First-principles data

Task: estimate the HSE06 result for TlAlF6 (P42/m).
Answer: calculated band gap 4.3 eV

Q: What does HSE06 give for tetragonal BaHo2BeO5 (barium holmium beryllium oxide) (P4/mbm) (remark: 4f levels left out)?
A: The calculated band gap is 4.2 eV.

Q: What does r²SCAN give for monoclinic K2Ag2Ca3Br10 (potassium silver calcium bromide) (C2/m)?
A: The calculated band gap is 3.5 eV.

Task: estimate the HSE06 result for cubic AcAlO3 (actinium aluminum oxide) (Pm-3m).
Answer: calculated band gap 5.6 eV

Q: What does HSE06 give for orthorhombic AlScSrBaPo5 (Pnma)?
A: The calculated band gap is 1.2 eV.

Q: What does an optimally tuned hybrid give for NaVO2(OH)2 (Fdd2)?
A: The calculated band gap is 6.5 eV.

Task: estimate the r²SCAN result for CsCl-type PdLu (Pm-3m).
Answer: calculated band gap 0.0 eV

Q: What does r²SCAN give for Ca4SnSe5 (I4)?
A: The calculated band gap is 1.8 eV.
When Sn0.2Ca0.8Se (alloy, Fm-3m) is measured, the band gap is 2.0 eV (film).